Calculated properties

1. orthorhombic ordered Sn0.5Ge0.5Se [Pmc21]: rev-vdW-DF2 volume 25.4 Å³/atom
2. trigonal Hf3Se5S [P31m]: LDA electron effective mass 0.46 m_e
3. gallium(III) antimonide: LDA formation energy -0.12 eV/atom [expt.: formation enthalpy -41.8 kJ/mol (298 K)]
4. NiCu2Al [P3m1], (11-20) surface, 6.7 Å film: GGA-PBE work function 4.48 eV
5. TiSn2S6 [C2/m], sheet, 2 layers: GLLB-SC calculated smallest direct gap 1.687 eV
6. rhombohedral Hg2PBr (11-20) [R3m], film 8.6 angstroms in thickness: GGA-PBEsol mean distance to the nearest neighbour 2.475 Å, distance between the film's outermost nuclei 7.290 Å, shortest distance between two atoms 2.374 Å
7. Pb3ZrTi2O9 [Pm], Fe substituting for Ti (6-fold site), 1 in 4: PBE+U net spin moment of the cell 4 μB, largest spin moment on one atom 3.527 μB
8. orthorhombic NaGeNO (100) [Pca21], film 8.4 angstroms in thickness: MACE-MPA-0+D3(BJ) (machine-learned potential) surface energy 1.22 J/m2
9. GeSi2O6 [C2], N substituting for O (site 3 of 3), 16.7% N: GGA-PBE net spin moment of the cell 1 μB, largest spin moment on one atom 0.546 μB
10. monoclinic In4N3BrCl2 [Cm]: GGA-PBEsol mean distance from Cl to its 2 nearest neighbours 2.619 Å, mean distance from Br to its 2 nearest neighbours 2.848 Å
11. θ-aluminum(III) oxide (100), film 5.7 angstroms in thickness: PBE+D3 (remark: doubtful: it includes the strain energy of another functional's geometry) surface energy 0.83 J/m2 [expt.: Al2O3 (phase not stated): mean surface energy 0.905 J/m² (polycrystal)]
12. Pb4Se3S [Pm-3m], Bi substituting for Pb (next to 6 Se), 1 in 16: GGA-PBEsol lattice constant a 6.045 Å, mean distance from the doped site to its 6 nearest neighbours 2.972 Å, change in volume per atom -0.193 %
13. GeSi2C2Sn [I-4m2], Ga substituting for Ge, 1 in 5: PBE+D3 density of states within about 0.4 eV of the Fermi level 0.203 states/eV per atom
14. trigonal ordered HfS0.5Se1.5 [P-3m1], P_S center, 1-in-6 replacement: SevenNet-l3i5+D3(BJ) (machine-learned potential) substitution energy 2.17 eV
15. trigonal GaAl2Sb3 [P3m1], Hg_Al center (site 1 of 2), 1-in-8 replacement: GGA-PBE substitution energy 0.96 eV
16. rhombohedral ordered In0.5Al0.5Sb (11-20) [R3m], film 6.7 angstroms in thickness: MACE-MPA-0 (machine-learned potential) surface energy 0.42 J/m2
17. triclinic Ti3CN2 [P-1], As_N center (site 3 of 3), 1-in-12 replacement: r²SCAN lattice constant a 4.320 Å, lattice constant b 5.294 Å, lattice constant c 6.110 Å, mean distance from the doped site to its 6 nearest neighbours 2.358 Å, change in volume per atom 4.250 %
18. monoclinic ordered MgBr0.5Cl1.5 [C2/m], atomically thin sheet, 2 monolayers: HSE calculated band gap 6.76 eV
19. MgZn5O6 [R3], Cu substituting for Zn (site 3 of 3), 1 in 10: GGA-PBE lattice constant a 5.695 Å, lattice constant c 15.82 Å, mean distance from the doped site to its 4 nearest neighbours 2.009 Å, change in volume per atom -0.176 %
20. Pt4Ni2Si3 [Amm2]: GGA-PBE volume 13.6 Å³/atom
21. monoclinic ordered In0.5Ga1.5O3 [Cm], Si_Ga center (site 1 of 3), 11.1% Si doping: GGA-PBEsol lattice constant a 11.57 Å, lattice constant b 3.131 Å, lattice constant c 6.726 Å, mean distance from the doped site to its 6 nearest neighbours 1.838 Å, change in volume per atom -0.982 %
22. B1 hafnium(III) nitride: GGA-PBEsol lattice constant a 4.507 Å [expt.: a = 4.524 Å (B1 (NaCl))]
23. ceria (ceric oxide) [Fm-3m]: SevenNet-l3i5 (machine-learned potential) volume 13.6 Å³/atom [expt.: volume 13.18 Å³/atom (298 K, diffraction)]
24. tetragonal TiTa2Ru3 (101) [P4/mmm], film 5.8 angstroms in thickness: GGA-PBEsol surface energy 2.95 J/m2